DFT results

## monoclinic Ca-Cu-Ga compound Ca$_2$Cu$_2$Ga (C2/c), (010)-oriented surface, 5.6 Å film
DFT-PBEsol results
work function: 2.93 eV

## rhombohedral silver bromide AgBr$_3$ (R$\bar{3}$m), (11$\bar{2}$0)-oriented surface, 8.4 Å film
DFT-r2SCAN results
electron affinity: 5.45 eV

## cubic barium titanium tin oxide Ba$_2$TiSnO$_6$ (Fm$\bar{3}$m), Ti$_{Sn}^{0}$, 40-atom cell
DFT-r2SCAN results
mean outward shift of the defect site's first shell of neighbours: -0.057 Å
largest shift of a host atom: 0.134 Å

## CoNiCu3Al5 (P4mm), (110) surface, 6.2 Å film
DFT-PBEsol results
remark: doubtful
density of states within about 0.2 eV of the Fermi level: 0.428 states/eV per atom

## rhombohedral ordered ScGa$_{0.5}$Al$_{0.5}$O$_3$ (R$\bar{3}$)
SevenNet-0 (machine-learned potential) results
elastic constant C44: 68.56 GPa
highest zone-centre vibration of the computed cell: 668.4 cm⁻¹
Poisson's ratio (Hill average): 0.285
longitudinal speed of sound in a polycrystal: 7.755 km/s
transverse speed of sound in a polycrystal: 4.252 km/s
elastic Debye temperature: 643.8 K

## tetragonal Mg-Rh-Cu compound MgRhCu$_2$ (P4/mmm), N$_{i}^{0}$, 32-atom cell, from the pure elements
r2SCAN+D3(BJ) results
formation energy: 0.48 eV

## stannite Cu2CdSiTe4 (I-42m), Sn substituting for Te, 1 in 16
DFT (LDA) results
computed gap between filled and empty levels: 0.000 eV

## InGa2Al3As6 (R3)
SG4 results
computed widest gap near the Fermi level: 0.798 eV
computed gap between filled and empty levels: 0.798 eV

## tetragonal ZrOTe (P4/nmm), ultrathin sheet, 1 layer
HSE06+D3 results
computed band gap: 1.47 eV

## rhombohedral Sr-Ni-Cu compound SrNiCu$_2$ (R$\bar{3}$m), (11$\bar{2}$0)-oriented surface, 8.2 Å film
DFT-HSE06 results
remark: doubtful: it includes the strain energy of another functional's geometry
surface energy: 1.00 J/m2

## orthorhombic yttrium scandium germanide YScGe$_2$ (Pmc2$_1$), V$_{Ge}^{0}$ (next to 2 Ge, 4 Sc and 3 Y), 32-atom cell, from the pure elements
DFT-PBEsol results
formation energy: 2.43 eV

## gamma-GaSe (R3m), Ta$_{Ga}$ (site 2 of 2), 1 in 14
vdW-DF-C09 results
computed gap between filled and empty levels: 0.328 eV

## monoclinic palladium nickel selenide PdNi$_2$Se$_2$ (C2/m), Pt$_{Ni}$, 1 in 16
BEEF-vdW results
remark: doubtful: it includes the strain energy of another functional's geometry
substitution energy: 0.44 eV

## monoclinic YHOSe (P2$_1$/m), (010)-oriented surface, 9.9 Å film
DFT-r2SCAN results
ionization potential: 5.03 eV

## orthorhombic ordered CaPb$_2$Te$_{1.5}$Se$_{1.5}$ (Pmmm)
DFT-HSE06 results
onset of strong absorption (10 per μm): 2.220 eV
reflectance at 589 nm: 38.99 %
refractive index at 589 nm: 4.303
extinction coefficient at 589 nm: 0.305
refractive index at 193 nm: 1.241
extinction coefficient at 193 nm: 2.039

## monoclinic potassium gallium hydride KGaH (C2/m)
r2SCAN+D3(BJ) results
computed band gap: 0.00 eV

## Pd4Ge (Cmmm), neutral Pd-on-Ge antisite, 30-atom cell
DFT-PBEsol results
density of states within about 0.4 eV of the Fermi level: 0.663 states/eV per atom

## tetragonal Ba-Pd-Au-Sn compound Ba$_2$Pd$_4$AuSn$_3$ (P$\bar{4}$m2)
DFT-PBEsol results
remark: doubtful: it relaxed to a cell whose proportions differ from the given one's by over 8%
density of states within about 0.4 eV of the Fermi level: 0.536 states/eV per atom

## GaTaO4 (C2/m), (001) surface, 19.1 Å film
DFT (LDA) results
computed smallest direct gap: 3.815 eV

## hexagonal lanthanum scandium oxide LaScO$_3$ (P$\bar{6}$m2), (11$\bar{2}$0)-oriented surface, 11.9 Å film
DFT (LDA) results
computed band gap: 0.90 eV
measured: bulk LaScO3 (Pnma): band gap = 6.0 eV (onset of optical conductivity)

## tetragonal Ba-Rh-Ir-Sn compound Ba$_2$Rh$_3$IrSn$_4$ (P$\bar{4}$m2)
GAM results
density of states within about 0.4 eV of the Fermi level: 0.638 states/eV per atom

## monoclinic beryllium thallium chloride BeTlCl$_3$ (C2/m), (110)-oriented surface, 13.5 Å film
DFT (LDA) results
electron affinity: 2.80 eV

## β-Ti3Au (Pm-3n), As substituting for Au, 1 in 8
DFT-HSE06 results
remark: doubtful: it includes the strain energy of another functional's geometry
substitution energy: -1.01 eV

## monoclinic aluminum indium gallium selenide AlIn$_4$GaSe$_6$ (Cm)
PET-OMAD-S+D3(BJ) (machine-learned potential) results
shear modulus (Hill average): 19.11 GPa
Young's modulus (Hill average): 48.68 GPa
highest zone-centre vibration of the computed cell: 380.3 cm⁻¹
energy of mixing from In5GaSe6 and Al5GaSe6 in the Cm structure: -0.261 meV/atom
Poisson's ratio (Hill average): 0.274

## La4Pt2AuPb (Pmm2)
DFT-r2SCAN results
density of states within about 0.4 eV of the Fermi level: 0.710 states/eV per atom
energy of mixing from La4Au3Pb and La4Pt3Pb in the Pmm2 structure: 9.056 meV/atom

## tetragonal Pt-Au compound Pt$_5$Au (P4/mmm), Ni$_{Pt}$ (site 3 of 3), 20% Ni
DFT-r2SCAN results
lattice constant a: 2.776 Å
lattice constant c: 11.63 Å
mean distance from the doped site to its 12 nearest neighbours: 2.653 Å
change in volume per atom: -4.477 %

## hexagonal Sr-Pd-Ga compound SrPd$_2$Ga (P6$_3$/mmc), (10$\bar{1}$0)-oriented surface, 3.8 Å film
DFT-HSE06 results
density of states within about 0.2 eV of the Fermi level: 0.469 states/eV per atom

## rhombohedral Co-Ni-Cu compound Co$_4$NiCu$_2$ (R$\bar{3}$m)
DFT-PBEsol results
volume: 10.6 Å³/atom

## tetragonal bismuth niobium oxide BiNbO$_4$ (I4$_1$/a), Nb$_{Bi}^{0}$, 24-atom cell
DFT-PBEsol results
computed widest gap near the Fermi level: 2.263 eV
computed gap between filled and empty levels: 0.000 eV
measured: undoped BiNbO4 (phase not stated): band gap = 3.5 eV

## CaZnPb, (10-10) film, about 12 Å thick, with In for the outermost Zn
DFT-HSE06 results
computed band gap: 0.00 eV

## orthorhombic palladium telluride Pd$_3$Te$_2$ (Ibam), (010)-oriented surface, 10.9 Å film
DFT-r2SCAN results
surface energy: 0.39 J/m2

## hexagonal niobium molybdenum nitride Nb$_3$MoN$_4$ (P$\bar{6}$m2), V$_{N}^{0}$ (next to 3 Mo and 3 Nb), 32-atom cell, from the pure elements
DFT-r2SCAN results
formation energy: 1.34 eV